DFT results

NaH₃N₂C₂O₃ (space group #11), As dopant on an O site (site 1 of 3), 1 in every 12 substituted / PBEsol / net spin magnetization integrated over the cell 1 μ_B / highest spin moment of any atom 0.235 μ_B
Sc4InC2S (space group P-6m2), Zn substituting for In, 1 in 4 / r2SCAN / ΔE_sub 1.13 eV
Rb₂NaScBr₆ (space group #87), neutral Br interstitial, 30-atom supercell / r2SCAN / net spin magnetization integrated over the cell 1 μ_B / highest spin moment of any atom 0.381 μ_B
AgPbAsS₃ (space group #14) / HSE06 / lattice parameter a 6.083 Å / unit-cell parameter b 12.72 Å / c-axis length 7.476 Å / theoretical density 5.580 g/cc / average distance from each atom to its closest neighbor 2.392 Å / β (conventional cell) 89.04 degrees; vs experimental value: a = 5.985 Å (back-reflection Weissenberg XRD, on the paper's own axes), density = 5.822 g/cm³ (marrite, X-ray density)